First-principles data

According to DFT-LDA, tetragonal ZnIn₂Se₄ [P4̄2m] (biaxially strained by -1% in the (001) plane) (remark: without LO-TO splitting) has a highest zone-center phonon of 229 cm-1.

At the GGA-PBEsol level, monoclinic CsK₃Au₂Sb₂ [Pm] (remark: without LO-TO splitting) shows a highest zone-center phonon of 181 cm-1.

At the WC level, rhombohedral ZnRhF₆ [R3̄] shows a density of states within about 0.2 eV of the Fermi level of 0.818 states/eV per atom, a spin polarisation near the Fermi level of -92.27 % and a largest spin moment on one atom of 0.591 μB.

At the rVV10 level, monoclinic Re₂MoS₃Se₂Te [Cm] shows a bulk modulus of 47 GPa.

According to rSCAN, orthorhombic ZrTiSi [Ima2] has a volume of 17.5 Å³/atom.

At the HSE level, scheelite-type ZrGeO₄ (biaxially strained by +0.75% in the (001) plane) shows a volume of 10.5 Å³/atom. When unstrained ZrGeO4 (I41/a) is measured, the volume is 10.41 Å³/atom (diffraction).

According to HISS, hexagonal Y₃Cu₂PdIn₃ [P6̄2m] has a bulk modulus of 85 GPa.

At the GGA-PBEsol level, tetragonal PtNi₂Pb [I4̄m2] (keeping the PtNi₂Ga lattice) shows a calculated band gap of 0.00 eV.